Calculated properties

## indium monoselenide (InSe) (space group No. 166)
GAM results
calculated E_gap: 0.51 eV
measured: InSe (γ): band gap 1.25 eV (direct, bulk)

## BeTe2Zn (space group No. 122)
GGA-PBEsol results
Debye temperature from elastic constants: 270.9 K

## MgS2SeSn2 (space group No. 139)
HSE results
E_f: -0.69 eV per atom

## IrMnNiTi (space group No. 47)
GGA-PBEsol results
remark: not the ground state; doubtful: it relaxed to a cell whose proportions differ from the given one's by over 8%
lowest zone-centre optic mode frequency (negative when imaginary): 153.1 cm-1

## LuScAl2O6 (space group R3)
GGA-PBEsol results
stiffness matrix element C44: 100.6 GPa
frequency of the highest optical mode at Γ in the computed cell: 717.2 cm-1
energy of mixing ΔE_mix (reference states: LuSc3O6 and LuAl3O6, both in space group R3): -20.46 meV per atom
Poisson's ratio from the Hill-averaged bulk and shear moduli: 0.258
longitudinal wave velocity of the polycrystalline aggregate: 7.071 km s⁻¹
v_t (polycrystal): 4.037 km s⁻¹

## CuPtTi (space group No. 194)
PET-OMAD-S (machine-learned potential) results
lowest zone-centre optic mode frequency (negative when imaginary): -105.8 cm-1

## Ba2FeInO6 (space group No. 225)
GGA-PBEsol results
remark: not the ground state
V/N: 12.9 Å3/atom

## half-Heusler IrSbZr
HSE results
stiffness matrix element C44: 85.97 GPa
Poisson's ratio from the Hill-averaged bulk and shear moduli: 0.290
longitudinal wave velocity of the polycrystalline aggregate: 5.101 km s⁻¹
v_t (polycrystal): 2.776 km s⁻¹
Debye temperature from elastic constants: 335.0 K
measured: longitudinal speed of sound 4.479 km/s (polycrystal, 97% dense, 295 K, ultrasonic measurement), transverse speed of sound 2.486 km/s (polycrystal, 97% dense, 295 K, ultrasonic measurement), Debye temperature 297 K (polycrystal, 97% dense, from elastic constants, from ultrasonic sound speeds)

## GeMnSr (space group No. 129), -1% uniaxial strain along [001]
GGA-PBEsol results
length of lattice vector a: 3.978 Å
c-axis lattice parameter: 8.947 Å
theoretical density: 5.049 g/cm^3
average nearest-neighbor distance: 2.663 Å
minimum distance from Ge to its nearest neighbors: 2.421 Å
longest Ge bond length in the first coordination shell: 2.421 Å
measured: unstrained GeMnSr (P4/nmm): a = 4.398, c = 7.518 Å (diffraction)

## CdKO4P (space group No. 82)
MACE-MPA-0+D3(BJ) (machine-learned potential) results
E_f: -2.17 eV per atom

## F6ThTl2 (space group No. 189)
r²SCAN results
CBM effective mass: 0.58 m₀

## AgPt2Ru (space group No. 123)
GGA-PBEsol results
E_f: 0.02 eV per atom

## In3Ru (space group No. 136), +1.6% uniaxial strain along [110]
rMS-RPBEl results
calculated E_gap: 0.29 eV

## Ag2Cu4La (space group No. 139)
PET-OMAD-S (machine-learned potential) results
remark: without LO-TO splitting
top zone-centre optical mode: 250 cm-1

## Al2BiGa2P3 (space group No. 156)
r2SCAN+SOC results
remark: doubtful: it includes the strain energy of another functional's geometry
E_f: -0.38 eV per atom

## Tl3AsO4 (space group P63)
r²SCAN results
V/N: 21.5 Å3/atom

## ordered Ge0.8Sn0.2 (space group No. 12)
r²SCAN results
V/N: 25.1 Å3/atom

## BeTe (space group P-3m1)
r2SCAN+D3(BJ) results
V/N: 23.4 Å3/atom

## ZrO2 (space group P42/nmc)
HSE results
calculated E_gap: 5.66 eV
measured: band gap 5.8 eV (tetragonal)

## I6Rb2Se (space group No. 225)
GGA-PBEsol results
remark: doubtful
reciprocal of the direction-averaged inverse hole effective mass: 0.701 m₀

## AlGa2Ta (space group No. 119)
HSE results
V/N: 15.6 Å3/atom

## half-Heusler IrNbSn
r²SCAN results
remark: without LO-TO splitting
top zone-centre optical mode: 195 cm-1

## rhenium monosilicide (ReSi) (space group No. 198)
r²SCAN results
density of states within about 0.2 eV of the Fermi energy: 0.611 states/eV per atom

## Br5MoNa2O (space group No. 107)
GGA-PBEsol results
remark: not the ground state
V/N: 30.6 Å3/atom